CaCoP2O7 (P-1) by HSE -> calculated least direct gap 4.96 eV
Sr2Ga2S5 (Pbca) by r²SCAN -> calculated least direct gap 3.16 eV
Rb3NaTi2Cl9 (Cm) by HSE -> calculated least direct gap 0.91 eV
Ba6Bi3As (P21/c) by HSE -> calculated least direct gap 0.96 eV, calculated band gap with spin-orbit coupling 0.64 eV, calculated least direct gap with spin-orbit coupling 0.65 eV
BiF5 (C2/c) by HSE -> calculated least direct gap 4.27 eV, calculated band gap with spin-orbit coupling 4.22 eV, calculated least direct gap with spin-orbit coupling 4.30 eV
Rb2CaPbCl6 (P21/c) by HSE -> calculated least direct gap 5.47 eV, calculated band gap with spin-orbit coupling 4.54 eV, calculated least direct gap with spin-orbit coupling 4.60 eV
Nb2S9 (P-1) by GW (G0W0@r2SCAN) -> calculated least direct gap 2.26 eV, quasiparticle weight at valence top 0.75, quasiparticle weight at conduction bottom 0.76, calculated band gap with spin-orbit coupling 2.19 eV, calculated least direct gap with spin-orbit coupling 2.26 eV
C14H13IN2O3 (P-1) by HSE -> calculated least direct gap 3.12 eV, calculated band gap with spin-orbit coupling 3.10 eV, calculated least direct gap with spin-orbit coupling 3.12 eV
YPdF6 (P-1) by HSE -> calculated least direct gap 2.81 eV
FrVCl3 (P63/mmc) by HSE -> calculated least direct gap 4.44 eV, calculated band gap with spin-orbit coupling 4.37 eV
C4O8N8Cl4 (P21/c) by HSE -> calculated least direct gap 2.62 eV, calculated band gap with spin-orbit coupling 2.60 eV
PbS2O3 (Pbca) by r2SCAN+rVV10 -> calculated least direct gap 4.07 eV, calculated band gap with spin-orbit coupling 3.40 eV
RbKGa2F8 (I-4) by r²SCAN -> calculated least direct gap 6.71 eV
K3NpO2F5 (I41/amd) by r2SCAN+U -> calculated least direct gap 2.21 eV, calculated band gap with spin-orbit coupling 1.87 eV
ScP3O9 (Cc) by HSE -> calculated least direct gap 7.39 eV, calculated band gap with spin-orbit coupling 7.39 eV
K2NbO3F (I4mm) by r²SCAN -> calculated least direct gap 3.02 eV
Ba2MnTeO6 (Fm-3m) by GW (G0W0@r2SCAN) -> calculated least direct gap 2.26 eV, calculated band gap with spin-orbit coupling 2.27 eV, quasiparticle weight at valence top 0.74, quasiparticle weight at conduction bottom 0.81
BaCuOsO5 (C2/c) by HSE -> calculated least direct gap 0.99 eV
NiSnTaO6 (P42nm) by HSE -> calculated least direct gap 1.72 eV, calculated band gap with spin-orbit coupling 1.70 eV
Bi2O2S (Pnnm) by HSE -> calculated least direct gap 2.04 eV, calculated band gap with spin-orbit coupling 1.26 eV, calculated least direct gap with spin-orbit coupling 1.72 eV
SiO2 (I-42d) by HSE -> calculated least direct gap 7.71 eV, calculated band gap with spin-orbit coupling 7.71 eV; vs measured: SiO2 (P42/mnm): optical gap = 8.75 eV (single crystal, 290 K, optical absorption threshold); SiO2 (phase not stated): band gap = 9.0 eV (300 K)
YPuBr6 (C2) by HSE -> calculated least direct gap 3.52 eV
UTe2Br2 (C2/m) by r2SCAN+rVV10 -> calculated least direct gap 0.61 eV, calculated band gap with spin-orbit coupling 0.51 eV
CsK2Sc(PO4)2 (P-3m1) by HSE -> calculated least direct gap 6.28 eV, calculated band gap with spin-orbit coupling 6.14 eV
TlCdGeBr5 (C2/c) by r2SCAN+rVV10 -> calculated least direct gap 2.68 eV, calculated band gap with spin-orbit coupling 2.51 eV
LiPmGeO4 (Pbcn) by HSE (remark: 4f levels left out) -> calculated least direct gap 6.12 eV
C17H18N2O2 (P-1) by HSE -> calculated least direct gap 3.39 eV, calculated band gap with spin-orbit coupling 3.39 eV
CaAg2SnS4 (I222) by r²SCAN -> calculated least direct gap 1.37 eV, calculated band gap with spin-orbit coupling 0.68 eV
TlMnInBr4 (P21/m) by HSE -> calculated least direct gap 3.71 eV, calculated band gap with spin-orbit coupling 3.36 eV
C26H30Cl2F2N4O2Pd (P-1) by r2SCAN+rVV10 -> calculated least direct gap 2.79 eV
Na3Sc3ZrSe8 (R-3m) by HSE -> calculated least direct gap 1.84 eV, calculated band gap with spin-orbit coupling 1.67 eV, calculated least direct gap with spin-orbit coupling 1.67 eV
InSbS3 (Pnma) by GW (G0W0@r2SCAN) -> calculated least direct gap 2.46 eV, quasiparticle weight at valence top 0.76, quasiparticle weight at conduction bottom 0.79, calculated band gap with spin-orbit coupling 2.25 eV, calculated least direct gap with spin-orbit coupling 2.43 eV